| Compound | Symmetry | System | Theory | Result | lab value |
|---|---|---|---|---|---|
| trigonal Si$_{3}$C | P3m1 | (0001)-plane biaxial strain: +2.4% | GFN1-xTB (tight binding) | near-Fermi-level density of states (DOS, window half-width ≈ 0.4 eV) 0.168 states/eV per atom; strain energy 12.90 meV/atom; mean biaxial stress (tension positive) 5.071 GPa | - |
| β-indium(II) selenide | - | (0001)-plane biaxial strain: -1.5% | PET-OMAD-S+D3(BJ) (machine-learned potential) | V/N 26.9 Å³/atom | - |
| tetragonal GaYN$_{2}$ | P$\bar{4}$m2 | - | PET-OMat-S (machine-learned potential) | G$_{Hill}$ 34.63 GPa; modulus of elasticity (Hill average) 94.75 GPa; elastic modulus C$_{11}$ 211.4 GPa; elastic modulus C$_{12}$ 52.67 GPa; elastic modulus C$_{13}$ 97.98 GPa; elastic modulus C$_{33}$ 156.1 GPa | - |
| trigonal PtVCSn | P3m1 | at p = 12 GPa | GGA-PBE | V/N 15.7 Å³/atom | - |
| orthorhombic indium monobromide | Cmcm | at p = 1.5 GPa | GGA-PBE | computed band gap 0.70 eV | InBr (Cmcm) at ambient pressure: band gap 2.13 eV (single crystal, 2 K, wavelength-modulated absorption) |
| tetragonal tin(IV) oxide | P4$_{2}$/nmc | - | PBE+U | computed smallest valence-to-conduction band gap at the same k-point 1.066 eV | SnO2 (rutile, P42/mnm): band gap 3.7 eV (0 K) |
| trigonal W$_{3}$TaS$_{4}$Se$_{4}$ | P3m1 | - | LDA | near-Fermi-level density of states (DOS, window half-width ≈ 0.4 eV) 0.189 states/eV per atom | - |
| orthorhombic Ba$_{2}$SbVO$_{6}$ | Amm2 | - | HSE | computed smallest valence-to-conduction band gap at the same k-point 4.136 eV | - |